Computed values

Crystal & Symmetry & System & Theory & Remark & Result & experiment \\
\hline
Ni12Ge2AlSi & I4/mmm & - & MACE-MPA-0 (machine-learned potential) & - & bulk modulus B$_{0}$ 183 GPa & - \\
(110) B2 potassium chloride surface & - & t$_{film}$ = 16.3 Å & DFT-PBE & - & surface formation energy 0.2 J m-2 & KCl (Fm-3m): mean surface energy 0.11 J/m² (298 K) \\
PdSe2 & Pa-3 & neutral Se-on-Pd antisite, 24-atom cell & DFT-PBE & - & average DOS within approximately ±0.4 eV of the Fermi level 0.543 states/eV per atom & - \\
Ti3WCN & Imm2 & neutral H_i, 30-atom supercell & BLYP & - & average DOS within approximately ±0.4 eV of the Fermi level 0.552 states/eV per atom & - \\
magnesium copper oxide (MgCu$_{2}$O$_{3}$) & No. 59 & - & DFT-PBEsol & - & average DOS within approximately ±0.4 eV of the Fermi level 0.347 states/eV per atom & - \\
PbAs2Se2Te2 & R-3m & - & HSEsol & - & calculated minimum direct band gap 0.489 eV & - \\
ordered K$_{0.25}$Na$_{0.75}$H & No. 221 & - & DFT-PBE & - & θ$_{D}$ from the mean sound velocity 429.7 K & - \\
titanium tantalum silicide (TiTaSi$_{4}$) & No. 22 & - & DFT-PBEsol & - & unit cell dimension a 4.775 Å; b 8.247 Å; cell parameter along the c axis 8.563 Å; ρ 6.720 g/cm3; nearest-neighbor distance averaged over all atoms 2.530 Å; shortest interatomic contact 2.513 Å & - \\
monoclinic InGaO$_{3}$ & No. 12 & Zn incorporated on the Ga sublattice (ZnGa), Zn doping level: 12.5% & r2SCAN+rVV10 & - & total spin magnetic moment of the cell 1 μ_B; maximum local spin moment 0.204 μ_B & - \\
zinc-blende aluminum antimonide & - & - & AM05 & - & calculated VBM–CBM gap 1.2 eV & band gap 1.6 eV \\
indium gallium nitride (In$_{5}$GaN$_{6}$) & No. 25 & S incorporated on the N sublattice (SN) (site 2 of 4), 1/12 substitution & DFT-PBE & - & substitution energy E$_{sub}$ -0.3 eV & - \\
(110) intermetallic Fe$_{2}$CoNi surface & No. 123 & t$_{film}$ = 6.2 Å & AM05 & - & workfunction 4.5 eV & - \\
PdPtTe2 & C2/m & - & PET-OMAD-S (machine-learned potential) & - & bulk modulus B$_{0}$ 73 GPa & - \\
TaSiC$_{2}$ & No. 115 & - & DFT-PBEsol & - & average DOS within approximately ±0.4 eV of the Fermi level 0.506 states/eV per atom & - \\
W3Ti5Si6Ge2 & Pmm2 & - & DFT (LDA) & doubtful: it includes the strain energy of another functional's geometry & formation enthalpy -0.4 eV per atom & - \\
zinc-blende gallium bismuthide & - & - & PBE+D3(BJ) & - & average DOS within approximately ±0.2 eV of the Fermi level 0.102 states/eV per atom & - \\
(100) ordered Sn$_{0.5}$Si$_{0.5}$O$_{2}$ surface & No. 113 & t$_{film}$ = 6.8 Å & DFT-PBE & - & calculated VBM–CBM gap 2.0 eV & - \\
WSeTe & No. 8 & neutral Cu interstitial ($\mathrm{Cu_{i}}$), supercell size: 24 atoms, reference: pure elements & rVV10 & - & E$_{form}$ 1.8 eV & - \\
P-gold(I) bromide & - & 2D sheet, 3L & r2SCAN+D3(BJ) & - & ionization potential (IP) 5.5 eV & - \\
(100) monoclinic cobalt monogermanide surface & No. 12 & t$_{film}$ = 17.4 Å & DFT-PBE & - & average DOS within approximately ±0.2 eV of the Fermi level 0.698 states/eV per atom & - \\
TiSSe & No. 156 & neutral Se self-interstitial ($\mathrm{Se_{i}}$), periodic cell with 27 atoms & PBE+D3(BJ) & - & average DOS within approximately ±0.4 eV of the Fermi level 0.409 states/eV per atom & - \\
Ge5Sn & I-4m2 & (100) surface, 6.2 Å film, hydrogen-capped & DFT-PBEsol & - & film thickness t between the outermost non-hydrogen atom centers 4.147 Å; minimum interatomic distance excluding H atoms 2.439 Å & - \\
(110) face-centered cubic platinum surface & - & t$_{film}$ = 20.8 Å & DFT-PBEsol & - & nearest-neighbor distance averaged over all atoms 2.720 Å; z$_{max}$ − z$_{min}$ of the slab's atomic positions 19.12 Å; shortest interatomic contact 2.667 Å & - \\
CdSnP2 & R3m & Sb substituting for Sn, 1 in 7 & MACE-MPA-0 (machine-learned potential) & - & substitution energy E$_{sub}$ 0.6 eV & - \\
niobium tungsten sulfide (NbWS$_{4}$) & No. 59 & 2D sheet, 2L & PBE+D3(BJ) & - & cleaving energy 0.6 J m-2 & - \\
KMnO2 & Pnma & neutral O vacancy (5-fold site), 32-atom cell & rSCAN & - & total spin magnetic moment of the cell 1.998 μ_B; maximum local spin moment 4.042 μ_B & - \\
ThCu2Ge2 & - & (100) film, about 8 Å thick (on the ordered crystal's own axes), with Ni for the outermost Cu & DFT-PBEsol & - & workfunction 4.1 eV & - \\
AlNbAs$_{2}$Br$_{2}$ & No. 6 & - & PET-MAD-S 1.6+D3(BJ) (machine-learned potential) & - & Voigt–Reuss–Hill shear modulus 13.18 GPa; Young's modulus E in the Hill approximation 34.03 GPa & - \\
copper(I) chloride & No. 138 & 2D sheet, 1L & PBE+D3(BJ) & - & conduction band minimum below the vacuum level 3.2 eV & - \\
Sb2Se2Te & R-3m & sheet, 1 layer & PBE0@PBE & - & conduction band minimum below the vacuum level 4.1 eV & - \\
tantalum tungsten silicide (TaWSi$_{4}$) & No. 65 & (010) facet, t$_{film}$ = 8.0 Å & DFT-PBEsol & - & nearest-neighbor distance averaged over all atoms 2.535 Å; z$_{max}$ − z$_{min}$ of the slab's atomic positions 6.377 Å; shortest interatomic contact 2.515 Å & - \\
niobium tungsten molybdenum selenide (NbW$_{2}$MoSe$_{8}$) & No. 187 & neutral Mo-on-W antisite defect (MoW), supercell size: 36 atoms, reference: pure elements & MACE-MPA-0 (machine-learned potential) & doubtful: it includes the strain energy of another functional's geometry & E$_{form}$ -0.3 eV & - \\